{"formula": "α-quartz GeO2", "sg": "P3121", "case": "Se substituting for O, 4.17% Se", "expt.": "undoped GeO2 (hexagonal, quartz type, P3121): band gap 6.6 eV", "xc": "hybrid DFT (HSE06)", "calculated widest gap near the Fermi level [eV]": 3.411, "calculated gap between filled and empty levels [eV]": 3.411}
{"formula": "ReCl₂Br₂", "sg": "Immm", "case": "neutral bromine self-interstitial (Brᵢ), 30-atom cell", "xc": "HISS", "calculated widest gap near the Fermi level [eV]": 1.764, "calculated gap between filled and empty levels [eV]": 1.764, "net spin moment of the cell [μB]": 1, "largest spin moment on one atom [μB]": 1.567}
{"formula": "In₂AlP₂As", "sg": "P3m1", "case": "neutral aluminum on the indium site (AlIn) (site 3 of 4), 48-atom cell", "xc": "hybrid DFT (HSE06)", "calculated widest gap near the Fermi level [eV]": 1.443, "calculated gap between filled and empty levels [eV]": 1.443}
{"formula": "orthorhombic CuGeO₃", "sg": "Pmma", "case": "platinum replacing copper (PtCu), 1 in 6", "expt.": "undoped CuGeO3 (Pmma): optical gap 3.5 eV (roughly, at an unstated temperature, from the absorption edge)", "xc": "hybrid DFT (HSE06)", "remark": "not the ground state", "calculated widest gap near the Fermi level [eV]": 2.781, "calculated gap between filled and empty levels [eV]": 2.781, "net spin moment of the cell [μB]": 5, "largest spin moment on one atom [μB]": 0.785}
{"formula": "Zn₃Se₂Te", "sg": "P3m1", "xc": "r²SCAN+D4", "calculated widest gap near the Fermi level [eV]": 0.999, "calculated gap between filled and empty levels [eV]": 0.999}
{"formula": "Ba₂Sr₂Sb₂O", "sg": "I4/mmm", "xc": "r²SCAN0", "calculated widest gap near the Fermi level [eV]": 2.014, "calculated gap between filled and empty levels [eV]": 2.014}
{"formula": "CdZnTe₂", "sg": "R3m", "xc": "hybrid DFT (HSE06)", "calculated widest gap near the Fermi level [eV]": 1.606, "calculated gap between filled and empty levels [eV]": 1.606}
{"formula": "SnGe2Te3", "sg": "P3m1", "xc": "r²SCAN+rVV10", "calculated widest gap near the Fermi level [eV]": 0.480, "calculated gap between filled and empty levels [eV]": 0.480}
{"formula": "YSc₇N₈", "sg": "P4/mmm", "xc": "r²SCAN+rVV10", "calculated widest gap near the Fermi level [eV]": 0.246, "calculated gap between filled and empty levels [eV]": 0.246}
{"formula": "Cd₅ZnTe₆", "sg": "Pm", "case": "antimony replacing tellurium (SbTe) (site 5 of 6), 1 in 12", "xc": "hybrid DFT (HSE06)", "calculated widest gap near the Fermi level [eV]": 1.284, "calculated gap between filled and empty levels [eV]": 0.000}
{"formula": "Sr₄Hf₃TiO₁₂", "sg": "P-1", "xc": "hybrid DFT (HSE06)", "calculated widest gap near the Fermi level [eV]": 4.409, "calculated gap between filled and empty levels [eV]": 4.409}
{"formula": "Ga₈P₇As", "sg": "Fmm2", "case": "cadmium replacing gallium (CdGa) (site 4 of 4), 1 in 24", "xc": "r²SCAN+D3(BJ)", "calculated widest gap near the Fermi level [eV]": 1.675, "calculated gap between filled and empty levels [eV]": 0.000}
{"formula": "In₃GaP₂As₂", "sg": "R3m", "case": "nitrogen replacing phosphorus (NP) (site 4 of 4), 1 in 12", "xc": "hybrid DFT (HSE06)", "calculated widest gap near the Fermi level [eV]": 0.370, "calculated gap between filled and empty levels [eV]": 0.370}
{"formula": "FrLiHgS₂", "sg": "I-4m2", "xc": "DD-RSH-CAM", "calculated widest gap near the Fermi level [eV]": 2.494, "calculated gap between filled and empty levels [eV]": 2.494}
{"formula": "Ge₃Si", "sg": "Cmcm", "case": "neutral copper interstitial (Cuᵢ), 32-atom cell", "xc": "hybrid DFT (HSE06)", "calculated widest gap near the Fermi level [eV]": 0.442, "calculated gap between filled and empty levels [eV]": 0.000}
{"formula": "Mg₃Cd₂Zn₃O₈", "sg": "Pm", "case": "neutral oxygen vacancy (VO) (site 5 of 8), 32-atom cell", "xc": "DFT (PBEsol)", "calculated widest gap near the Fermi level [eV]": 1.580, "calculated gap between filled and empty levels [eV]": 1.580}
{"formula": "La2LuScO6", "sg": "P-6m2", "case": "S substituting for O (next to 3 Lu), 1 in 24", "xc": "hybrid DFT (HSE06)", "calculated widest gap near the Fermi level [eV]": 4.008, "calculated gap between filled and empty levels [eV]": 4.008}
{"formula": "ZnMnSiO₅", "sg": "P-1", "case": "neutral oxygen vacancy (VO) (site 5 of 5), 32-atom cell", "xc": "DFT (r2SCAN)", "remark": "not the ground state", "calculated widest gap near the Fermi level [eV]": 0.763, "calculated gap between filled and empty levels [eV]": 0.662}
{"formula": "Al₅PSb₄", "sg": "I-4", "case": "neutral antimony on the phosphorus site (SbP), 40-atom cell", "xc": "DFT-LDA", "calculated widest gap near the Fermi level [eV]": 1.116, "calculated gap between filled and empty levels [eV]": 1.116}
{"formula": "Li₃Tl₂Br₅", "sg": "C2/m", "case": "neutral bromine vacancy (VBr) (site 3 of 3), 30-atom cell", "xc": "hybrid DFT (HSE06)", "calculated widest gap near the Fermi level [eV]": 2.661, "calculated gap between filled and empty levels [eV]": 0.575, "net spin moment of the cell [μB]": 1, "largest spin moment on one atom [μB]": 0.162}
{"formula": "LiZrPdAl", "sg": "F-43m", "xc": "LMBJ", "calculated widest gap near the Fermi level [eV]": 0.848, "calculated gap between filled and empty levels [eV]": 0.848}
{"formula": "Hg₃Zn₂Se₂Te₃", "sg": "Cm", "xc": "hybrid DFT (HSE06)", "calculated widest gap near the Fermi level [eV]": 0.439, "calculated gap between filled and empty levels [eV]": 0.439}
{"formula": "SrWO4", "sg": "C2/c", "case": "Ag substituting for W, 1 in 4", "xc": "hybrid DFT (HSE06)", "calculated widest gap near the Fermi level [eV]": 2.420, "calculated gap between filled and empty levels [eV]": 2.420, "net spin moment of the cell [μB]": 3, "largest spin moment on one atom [μB]": 0.898}
{"formula": "wolframite-type InVO4", "sg": "P2/c", "xc": "r²SCAN-L", "calculated widest gap near the Fermi level [eV]": 1.830, "calculated gap between filled and empty levels [eV]": 1.830}